Computed values

## ordered Zr0.5Hf0.5GeSi [C2, monoclinic]
PET-OMat-S (machine-learned potential) results
volume: 17.3 Å³/atom

## ordered HgTe0.5S0.5 [P-4m2, tetragonal]
Stillinger-Weber (force field) results
volume: 29.1 Å³/atom

## Sn2Si3CGe4 [Cm]
r2SCAN results
volume: 21.2 Å³/atom

## orthorhombic tridymite (SiO2) [C2221]
PBE results
volume: 15.7 Å³/atom
measured: volume 15.08 Å³/atom (diffraction)

## Ta2NbC3 [Immm, orthorhombic]
PET-MAD-S 1.6 (machine-learned potential) results
volume: 11.2 Å³/atom

## GeBi2S2Te2 [R3m, rhombohedral]
rev-vdW-DF2 results
volume: 28.4 Å³/atom

## ordered Hf0.5Zr0.5SiC2 [Cm, monoclinic]
PBEsol results
volume: 12.6 Å³/atom

## zincblende tin carbide [F-43m, cubic]
PBEsol results
volume: 15.9 Å³/atom